DFT results

Q: What does DFT-PBE give for Ge5Si6C5 (space group No. 8)?
A: The DOS near EF (about ±0.4 eV) is 0.125 states/eV per atom.

Task: estimate the DFT-PBEsol result for Cr5B2Si (space group I4/mcm) (on the lattice of V5B2Si).
Answer: DOS near EF (about ±0.4 eV) 1.136 states/eV per atom

Task: estimate the optB88-vdW result for SnW2MoS8 (space group No. 156) (-1% uniaxial strain along [11-20]).
Answer: DOS near EF (about ±0.4 eV) 0.073 states/eV per atom

Task: estimate the DFT-PBEsol result for Mo6C5 (space group No. 12) (+3% uniaxial strain along [100], other dimensions held).
Answer: DOS near EF (about ±0.4 eV) 0.604 states/eV per atom, energy relative to the unstrained structure 10.82 meV/atom and uniaxial stress σ (positive in tension) 10.74 GPa

Task: estimate the DFT-PBE result for Ta4Ti3C7 (space group Cm) (-3% biaxial strain in the (001) plane).
Answer: DOS near EF (about ±0.4 eV) 0.285 states/eV per atom

Q: What does WC give for cobalt pentlandite (Co9S8)?
A: The DOS near EF (about ±0.4 eV) is 0.417 states/eV per atom.

Q: What does DFT-PBE give for Ti2CN (space group No. 156) (-2.4% uniaxial strain along [0001])?
A: The DOS near EF (about ±0.4 eV) is 0.301 states/eV per atom, the energy relative to the unstrained structure is 8.555 meV/atom and the uniaxial stress σ (positive in tension) is -11.03 GPa.

Task: estimate the TPSS result for ZrFe6Si6 (space group No. 191) (remark: doubtful).
Answer: DOS near EF (about ±0.4 eV) 0.772 states/eV per atom and largest atomic spin magnetic moment 1.436 Bohr magnetons

Q: What does DFT-PBE give for TaRuS4 (space group P21/c)?
A: The DOS near EF (about ±0.4 eV) is 0.503 states/eV per atom.

Task: estimate the PW91 result for Ni5AuZn6 (space group No. 47).
Answer: DOS near EF (about ±0.4 eV) 0.342 states/eV per atom

Task: estimate the r2SCAN+rVV10 result for Y3Ga8 (space group No. 71).
Answer: DOS near EF (about ±0.4 eV) 0.263 states/eV per atom

When unstrained NaFe4Sb12 (Im-3) is measured, the ordered moment is 0.25 μB (for Fe).
Task: estimate the DFT-r2SCAN result for NaFe4Sb12 (space group Im-3) (+4.5% biaxial strain in the (001) plane).
Answer: DOS near EF (about ±0.4 eV) 0.505 states/eV per atom, spin polarization around the Fermi energy -38.38 % and largest atomic spin magnetic moment 1.445 Bohr magnetons

Q: What does DFT-PBEsol give for ZrV3O8 (space group No. 115)?
A: The DOS near EF (about ±0.4 eV) is 0.530 states/eV per atom, the spin polarization around the Fermi energy is 92.99 % and the largest atomic spin magnetic moment is 1.077 Bohr magnetons.

Q: What does DFT-PBEsol give for SnPbGeSi (space group No. 25)?
A: The DOS near EF (about ±0.4 eV) is 0.102 states/eV per atom.

Task: estimate the DFT-r2SCAN result for Sn2Si4C5Ge (space group No. 6) (-1.2% uniaxial strain along [100]).
Answer: DOS near EF (about ±0.4 eV) 0.085 states/eV per atom, energy relative to the unstrained structure 1.266 meV/atom and uniaxial stress σ (positive in tension) -2.430 GPa

Task: estimate the DFT-r2SCAN result for ZrTaC2 (space group R-3m).
Answer: DOS near EF (about ±0.4 eV) 0.268 states/eV per atom

Q: What does DFT-r2SCAN give for PbRe2O6 (space group No. 166) (+1.2% uniaxial strain along [0001])?
A: The DOS near EF (about ±0.4 eV) is 0.384 states/eV per atom.

Q: What does DFT (LDA) give for ScB7P8 (space group No. 25)?
A: The DOS near EF (about ±0.4 eV) is 0.165 states/eV per atom.

Q: What does DFT-r2SCAN give for Ta6CN2 (space group No. 163)?
A: The DOS near EF (about ±0.4 eV) is 0.287 states/eV per atom and the total-energy difference E − E(ordered P312) is 0.184 meV/atom.

Task: estimate the DFT-PBEsol result for FeCoNi2 (space group Pmm2) (+2.4% biaxial strain in the (010) plane).
Answer: DOS near EF (about ±0.4 eV) 0.876 states/eV per atom, spin polarization around the Fermi energy -52.17 %, largest atomic spin magnetic moment 2.779 Bohr magnetons and direction-averaged in-plane stress σip (positive for tension) 6.077 GPa

Q: What does DFT-PBEsol give for IrPt2Ni5Si8 (space group No. 6) (-2.4% biaxial strain in the (001) plane)?
A: The DOS near EF (about ±0.4 eV) is 0.259 states/eV per atom, the energy relative to the unstrained structure is 18.21 meV/atom and the direction-averaged in-plane stress σip (positive for tension) is -9.707 GPa.

Task: estimate the DFT-PBE result for NbW2IrO8 (space group No. 65) (remark: doubtful).
Answer: DOS near EF (about ±0.4 eV) 0.483 states/eV per atom

Task: estimate the DFT-PBE result for V2TaNbO8 (space group No. 12).
Answer: DOS near EF (about ±0.4 eV) 0.516 states/eV per atom, spin polarization around the Fermi energy 87.52 % and largest atomic spin magnetic moment 1.678 Bohr magnetons

Task: estimate the AM05 result for MnFe2Pt3Ni6 (space group Pmm2) (+1.2% biaxial strain in the (100) plane).
Answer: DOS near EF (about ±0.4 eV) 0.851 states/eV per atom, spin polarization around the Fermi energy -34.72 % and largest atomic spin magnetic moment 3.417 Bohr magnetons

Q: What does revPBE give for CoNiSi4 (space group No. 12) (+1.5% uniaxial strain along [001])?
A: The DOS near EF (about ±0.4 eV) is 0.199 states/eV per atom.

Q: What does DFT-PBEsol give for Mo2CuNiAl8 (space group No. 123) (-1.2% biaxial strain in the (100) plane)?
A: The DOS near EF (about ±0.4 eV) is 0.202 states/eV per atom, the energy relative to the unstrained structure is 3.387 meV/atom and the direction-averaged in-plane stress σip (positive for tension) is -2.599 GPa.

Task: estimate the DFT-r2SCAN result for HfTaNb2Si8 (space group No. 44).
Answer: DOS near EF (about ±0.4 eV) 0.379 states/eV per atom

Task: estimate the PBE+D3(BJ) result for Ta2SSe3 (space group R3m) (remark: doubtful: the average over energy may be far from the value at the Fermi level itself, and can even change the other way).
Answer: DOS near EF (about ±0.4 eV) 0.621 states/eV per atom

Q: What does DFT-PBE give for ordered Si0.5Ge0.25Sn0.25 (space group No. 8) (-2.4% uniaxial strain along [100])?
A: The DOS near EF (about ±0.4 eV) is 0.116 states/eV per atom, the energy relative to the unstrained structure is 4.978 meV/atom and the uniaxial stress σ (positive in tension) is -2.656 GPa.

Task: estimate the DFT-PBE result for TaVO5 (space group No. 65).
Answer: DOS near EF (about ±0.4 eV) 0.164 states/eV per atom

Q: What does DFT-PBEsol give for RhCo (space group No. 164)?
A: The DOS near EF (about ±0.4 eV) is 1.254 states/eV per atom and the largest atomic spin magnetic moment is 1.758 Bohr magnetons.

Task: estimate the DFT-r2SCAN result for ordered Ta0.5Nb0.5N (space group No. 6).
Answer: DOS near EF (about ±0.4 eV) 0.119 states/eV per atom